Simulation summary

compound & space group & case & measured & functional & remark & highest-frequency Γ mode without LO–TO splitting [cm⁻¹] \\
\hline
Rh$_{2}$ZnGe & P4/mmm, No. 123 & - & - & BEEF-vdW & without LO-TO splitting & 220 \\
SiP & C2/m, No. 12 & - & SiP (Cmc21): highest zone-centre phonon = 554 cm⁻¹ (polarised Raman) & HSE06+D3(BJ) & without LO-TO splitting & 574 \\
Al$_{4}$AsSbBi$_{2}$ & P2/m, No. 10 & at 1.5 GPa & - & r²SCAN & without LO-TO splitting & 283 \\
CsLiS & P-6m2 & - & - & PET-OMAD-S (machine-learned potential) & without LO-TO splitting & 359 \\
PNSe & I212121 & - & - & PBEsol & without LO-TO splitting & 1074 \\
LaNiSi$_{2}$ & R$\bar{3}$m, No. 166 & at the lattice parameters of SrNiSi$_{2}$ & - & MACE-MPA-0 (machine-learned potential) & without LO-TO splitting & 306 \\
KInS & P21/m & - & - & PET-OMat-S+D3(BJ) (machine-learned potential) & without LO-TO splitting & 219 \\
AgCuTlInS$_{4}$ & I$\bar{4}$, No. 82 & - & - & r²SCAN & without LO-TO splitting & 314 \\
Sc$_{2}$LuAlO$_{6}$ & R$\bar{3}$, No. 148 & - & - & r²SCAN & without LO-TO splitting & 675 \\
Nb2Pt & I4/mcm & at 6 GPa & - & r²SCAN & without LO-TO splitting & 277 \\
Ti3InN & Pm-3m & +3% uniaxial strain along [001] & - & LDA & without LO-TO splitting & 647 \\
Ti$_{2}$AlSiGe & Imm2, No. 44 & at the lattice parameters of Hf$_{2}$AlSiGe & - & PET-OMat-S (machine-learned potential) & without LO-TO splitting & 386 \\